Simulation summary

Cs6O2ClBr (space group Cmmm) by r2SCAN => calculated minimum direct band gap 1.032 eV
V4Co5Sb5 (space group I-4), +2% biaxial strain in the (100) plane, other dimensions held by HSE06 (remark: doubtful: the step to a band edge, which was taken from another method's bands, may not hold here) => calculated minimum direct band gap 1.609 eV
wolframite-type InNbO4, ε_biax = +2% in the (001) plane by HSE06 => calculated band gap 4.76 eV
ordered Si0.5Ge0.125Sn0.375 (space group P3m1), +1.6% (0001) biaxial strain, out-of-plane dimension fixed by PBEsol => calculated band gap 0.00 eV
LuAgS2 (lutetium silver sulfide) (space group I41md) by PBEsol => ρ 7.102 g/cm3, avg. NN distance rNN 2.637 Å, lattice parameter along the a axis 5.267 Å, lattice parameter c 11.70 Å, mean bond length between the Lu site and its 6 nearest neighbours 2.654 Å
FePd3B4 (iron palladium boride) (space group Pmm2), 120° spiral spin structure by LDA (remark: doubtful) => energy referenced to the calculation started from parallel spins -3.003 meV per Fe atom
ZrTaSiGe (space group Pmmm) by PBEsol => DOS near EF (about ±0.2 eV) 0.500 states/eV per atom, average band velocity magnitude at EF 5.920 10⁵ m/s
MoP (molybdenum phosphide) (space group P-6m2), +2% (11-20) biaxial strain, out-of-plane dimension fixed by HSE06 => calculated band gap 0.00 eV; vs experiment: unstrained MoP (P-6m2): band gap 0 eV (a metal, no gap)
Cd2HgSeTe2 (space group Imm2), at the lattice parameters of Pb2HgSeTe2 by AM05 (remark: doubtful: a control may not isolate what it is meant to, or may not be quite as described) => DOS near EF (about ±0.2 eV) 0.565 states/eV per atom
MgLa2ZrO6 (magnesium lanthanum zirconium oxide) (space group R-3), ε_biax = +1.5% in the (0001) plane by GAM => V/N 14.0 Å^3/atom
ordered Ga0.2Al0.8Sb (space group I-4m2) by SCAN => directional harmonic mean hole mass ⟨1/mh*⟩⁻¹ 0.158 m0
Pt-Co-Al compound Pt4Co4Al (space group I4/mmm) by r2SCAN => magnetic moment per atom 0.96 μ_B/atom